With r²SCAN+D3(BJ), we obtain for C18H12N2Se2 (C2) a volume of 11 Å³ per atom.
Calculations on Hf2WS4Se2 (Cm) with rev-vdW-DF2 yield a density of 7.245 g/cm³, a mean distance to the nearest neighbour of 2.509 Å, a lattice constant a of 18.23 Å, a lattice constant b of 3.488 Å, a lattice constant c of 5.962 Å and a β of the conventional cell of 90.25 °.
Calculations on BaAg2SiS3Se (Cmc21) with mBEEF (remark: doubtful: it includes the strain energy of another functional's geometry) yield a formation energy of -1.0 eV per atom.
Calculations on Ta3Ru2CN4 (P3m1) with r²SCAN yield a density of states within about 0.2 eV of the Fermi level of 0.664 states/eV per atom.
Calculations on Ta8Pb (I4/mmm) with r²SCAN yield a volume of 19 Å³ per atom.
Experiment gives BiI (C2/m) a formation enthalpy of -13.33 kcal/mol (298 K). With r²SCAN+D3(BJ), we obtain for BiI (F-43m) a formation energy of 0.5 eV per atom.
Calculations on Cd2GeSe4 (Ama2) with PET-OMAD-S (machine-learned potential) yield a transverse speed of sound in a polycrystal of 1.317 km/s and an elastic Debye temperature of 147.7 K.
With LDA, we obtain for Pd2NiSn (P4/mmm) a density of states within about 0.2 eV of the Fermi level of 0.444 states/eV per atom and a mean Fermi velocity of 1.752 10⁵ m/s.
With LDA+U, we obtain for BaHfV2O8 (P-3m1) a volume of 16 Å³ per atom.
With HSE06, we obtain for Hf2IrPdSi2 (P21/m) a calculated band gap of 0.0 eV.
Calculations on HfNb4N5 (C2/m) with r²SCAN yield a mean distance from the Hf site to its 6 nearest neighbours of 2.183 Å.
With GGA-PBEsol, we obtain for W4RuRhAl6 (P-3m1) a density of states within about 0.4 eV of the Fermi level of 0.466 states/eV per atom.
Calculations on MnFe5Ni2 (I4/mmm) with LAK yield a calculated band gap of 0.0 eV.
With PET-OMat-S (machine-learned potential), we obtain for MgCoSn2 (Cmcm) a shear modulus (Hill average) of 29.67 GPa, a Young's modulus (Hill average) of 78.19 GPa, a Poisson's ratio (Hill average) of 0.317, a longitudinal speed of sound in a polycrystal of 4.037 km/s, a transverse speed of sound in a polycrystal of 2.088 km/s and an elastic Debye temperature of 258.3 K.
With r²SCAN50, we obtain for BaNiO2 (Cmcm) a calculated smallest direct gap of 6.737 eV.
Calculations on LaV2Si2C (P4/mmm) with GGA-PBEsol yield a formation energy of -0.7 eV per atom.
Calculations on Ca2SSe (I-42d) with r²SCAN yield an elastic constant C33 of 41.06 GPa, an elastic constant C44 of 12.20 GPa, a Poisson's ratio (Hill average) of 0.418, a longitudinal speed of sound in a polycrystal of 4.447 km/s, a transverse speed of sound in a polycrystal of 1.672 km/s and an elastic Debye temperature of 175.7 K.
With r²SCAN, we obtain for Cr3Te4 (R-3) (on the lattice of Cr3Se4) a mean distance to the nearest neighbour of 2.472 Å and a mean distance from the Te site to its first shell of neighbours of 2.584 Å.
With LDA, we obtain for NbS (I41md) a calculated band gap of 0.0 eV.
With PET-MAD-S 1.6 (machine-learned potential), we obtain for Ba6MgPbO2 (Fm-3m) a volume of 34 Å³ per atom.
Calculations on Fe3Zn (Fm-3m) with WC yield a density of states within about 0.2 eV of the Fermi level of 1.054 states/eV per atom, a mean Fermi velocity of 1.981 10⁵ m/s, a spin polarisation near the Fermi level of -57.17 % and a largest spin moment on one atom of 2.312 μB.
Calculations on Li3MgPt4Zn4 (Cm) with HSE06 yield a formation energy of -0.6 eV per atom.
Calculations on Sr4Zr3O10 (I4/mmm) with TASK yield a calculated smallest direct gap of 4.669 eV.
With LDA, we obtain for CsNa2SbSe4 (I-42m) a formation energy of -0.8 eV per atom.
Calculations on La3ScPt4 (P4/mmm) with PBEsol+SOC (remark: doubtful) yield a density of states within about 0.2 eV of the Fermi level of 0.729 states/eV per atom.
With HSE06, we obtain for WAs2 (C2/m) (+2.4% biaxial strain in the (001) plane) a calculated band gap of 0.0 eV.
Measurements on MoSe2 (1H monolayer, P63/mmc) find an electron mass of 0.8 m_e (monolayer, temperature dependence of Shubnikov-de Haas oscillation amplitude). Calculations on 3R-MoSe2 (R3m) (+2% uniaxial strain along [0001]) with LDA (VWN) yield an electron effective mass of 0.58 electron masses.
With HSE06, we obtain for K2SnCl4I2 (I4/mmm) (lattice fixed to that of Rb2SnCl4I2) a calculated smallest direct gap of 2.395 eV and a median energy of the optical transitions of 8.853 eV.
With GGA-PBEsol, we obtain for Nb2WVS8 (Cmmm) a formation energy of -0.8 eV per atom.
Calculations on Mo3Se2Te4 (P-6m2) with vdW-DF2 yield a calculated smallest direct gap of 0.389 eV.
Calculations on SeS (P1) (at 3 GPa) with HSE06+D3 (remark: doubtful) yield a hole mass (harmonic mean over directions) of 0.433 m_e.
Calculations on Ag2Cu3Al5 (Cm) (-2.4% (100) biaxial strain) with GGA-PBEsol yield a density of states within about 0.2 eV of the Fermi level of 0.226 states/eV per atom, an energy relative to the unstrained cell of 12.11 meV/atom and a mean in-plane stress, positive in tension of -5.388 GPa.